- YScAl4 [F-43m]: r2SCAN V/N 19.1 A^3/atom
- SrCaPb₂TeS₃ [No. 6]: HSEsol computed energy gap 2.12 eV
- ordered Ta₀.₅Nb₀.₅Si₂ [No. 8]: rev-vdW-DF2 electronic DOS in a window of about ±0.2 eV centered on the Fermi energy 0.561 states/eV per atom
- ordered In₀.₂Al₀.₈N [No. 160]: PBEsol computed direct band gap 1.340 eV [measured: In0.2Al0.8N (alloy, P63mc): band gap = 4.24 eV (film, along c, 300 K, spectroscopic ellipsometry)]
- TiMoTe₄ [No. 59]: rVV10 bulk modulus B 38 GPa
- Ta₂Mo₄C₃N₃ [No. 156]: HSE06 formation enthalpy -0.38 eV/atom
- CoPt₂NiSi₂ [No. 160]: SevenNet-0 (machine-learned potential) (remark: doubtful: it relaxed to a cell whose proportions differ from the given one's by over 8%) arithmetic mean of the Voigt and Reuss shear moduli 21.49 GPa, E_VRH 61.87 GPa, elastic stiffness constant C11 269.5 GPa, elastic stiffness constant C12 169.4 GPa, elastic stiffness constant C13 144.0 GPa, elastic stiffness constant C33 165.3 GPa
- CaZrP2O8 [C2/m], on the lattice of SrZrP2O8: PBEsol (remark: without LO-TO splitting) highest-frequency Γ mode without LO–TO splitting 1164 cm-1
- MoWNb2S4Se4 [Pmm2]: r2SCAN+D3(BJ) (remark: doubtful: the cell and its end members may not have kept one structure) alloy formation enthalpy from the P6̄m2 parent compounds MoNbS₂Se₂ and WNbS₂Se₂ -1.154 meV per atom
- Mg₅InZn [No. 123]: PBEsol V/N 22.0 A^3/atom
- SnGeSi [No. 12]: r2SCAN lowest zone-center optical phonon frequency (negative if imaginary) 60.75 cm-1
- BaCuZnIn [No. 160]: r2SCAN formation enthalpy -0.24 eV/atom
- HgZn₃STe₃ [No. 156], under biaxial strain of +1.6% in the (101̄0) plane: PBEsol V/N 27.7 A^3/atom
- TiN [P-62m]: RPA@PBEsol (remark: doubtful: it includes the strain energy of another functional's geometry) formation enthalpy -1.31 eV/atom [measured: TiN (cubic, Fm-3m): formation enthalpy = -338.1 kJ/mol (298 K)]
- BaSr₅O₆ [No. 189]: PBEsol static k value 16.5
- CaZnGa₃ [No. 119]: r2SCAN V/N 19.1 A^3/atom